First-principles data

formula & symmetry & case & method & remark & volume [Å³/atom] & measured \\
\hline
Ba$_2$ScTaS$_6$ & R$\bar{3}$ & - & DFT-PBE & - & 24 & - \\
Al & - & - & DFT-PBEsol & - & 16 & volume 16.41 Å³/atom (diffraction) \\
YAl$_3$N$_4$ & P$\bar{4}$3m & at 4 GPa & DFT-r2SCAN & - & 12 & - \\
rock-salt GaN & Fm$\bar{3}$m & ε_[111] = +0.8%, uniaxial & GFN1-xTB (tight binding) & - & 11 & unstrained GaN (P63mc): volume 11.52 Å³/atom (diffraction) \\
WMoIrAg & Pmm2 & ε_[100] = -0.8%, uniaxial & DFT (LDA) & - & 15 & - \\
AuCuSn$_2$ & P$\bar{3}$m1 & ε_[0001] = +1.5%, uniaxial & optB88-vdW & - & 22 & - \\
BiTaO$_4$ & Cmmm & - & DFT-PBEsol & - & 14 & BiTaO4 (Pnna): volume 13.72 Å³/atom (diffraction) \\
ZrMoN$_2$ & P$\bar{6}$m2 & ε_[1$\bar{1}$00] = -1%, uniaxial & PET-OMAD-S (machine-learned potential) & - & 11 & - \\
Li$_4$Au$_2$CdSn & R3m & - & DFT-PBEsol & - & 17 & - \\
Cu$_2$TiPd & P4/mmm & - & DFT-PBEsol & - & 13 & - \\
corundum-type In$_2$O$_3$ & - & - & PET-OMat-S (machine-learned potential) & - & 13 & volume 12.61 Å³/atom (diffraction) \\
AlSn & P3m1 & - & DFT-r2SCAN & - & 22 & - \\
In2TeS & Fmmm & +1% biaxial strain in the (010) plane & DFT-PBEsol & - & 28 & - \\
BaCd$_3$S$_4$ & Pm$\bar{3}$m & - & MACE-MPA-0 (machine-learned potential) & - & 25 & - \\
bcc Cr & - & at 3 GPa & DFT-r2SCAN & - & 11 & Cr (Im-3m) at ambient pressure: volume 11.99 Å³/atom (diffraction) \\
BeSe & Fm$\bar{3}$m & - & GFN1-xTB (tight binding) & - & 15 & - \\
VNbO$_4$ & Cmmm & ε_[100] = -3%, uniaxial & CHGNet 0.3.0 (machine-learned potential) & - & 11 & - \\
CsCl-type AlIr & - & - & PET-OMAD-S (machine-learned potential) & - & 13 & - \\
SrBaZr2O6 & Fm-3m & - & DFT-PBE & - & 15 & - \\
CrB-type CaSi & - & - & MACE-MPA-0 (machine-learned potential) & - & 24 & volume 24.22 Å³/atom (diffraction) \\
Au & I4/mmm & - & SevenNet-0 (machine-learned potential) & - & 18 & Au (Fm-3m): volume 16.88 Å³/atom (293 K, diffraction) \\
In$_4$ScAlN$_6$ & P3m1 & at 20 GPa & DFT (LDA) & - & 13 & - \\
MnFe$_7$B$_4$ & Cmm2 & - & PET-OMat-S (machine-learned potential) & - & 9 & - \\
Pd2SbHg & Fm-3m & - & DFT-r2SCAN & - & 18 & - \\
SnCl$_4$ & P2/c & under biaxial strain of +0.8% in the (001) plane & PBE+D3(BJ) & - & 28 & - \\
Na$_3$VO$_4$ & I$\bar{4}$2m & - & SevenNet-l3i5 (machine-learned potential) & - & 16 & - \\
AgF & Pm-3m & +1% biaxial strain in the (001) plane & PET-OMat-S (machine-learned potential) & - & 14 & unstrained AgF (Fm-3m): volume 14.89 Å³/atom (diffraction) \\
Ti2TaW3 & P3m1 & +1.6% biaxial strain in the (0001) plane & PET-OMat-S (machine-learned potential) & - & 17 & - \\
Sn & P4/nmm & ε_[001] = +2%, uniaxial & DFT-PBEsol & - & 26 & unstrained Sn (I41/amd): volume 27.05 Å³/atom (diffraction) \\
pyrochlore Yb$_2$Ti$_2$O$_7$ & - & - & DFT-PBEsol & doubtful & 11 & volume 11.48 Å³/atom (293 K, diffraction) \\
Co2PtNi & C2/m & - & MACE-MPA-0 (machine-learned potential) & - & 12 & - \\
4H-SiC & - & at 9 GPa & MACE-MPA-0 (machine-learned potential) & - & 10 & SiC (R3m) at ambient pressure: volume 10.36 Å³/atom (diffraction) \\